Calculated properties

## zincblende MgTe
HSE06@PBE results
calculated energy band gap: 3.2 eV
measured: band gap = 3.6 eV

## WC-type MoN in P-6m2
PBEsol results
bulk resistivity at room temperature: 18 uOhm cm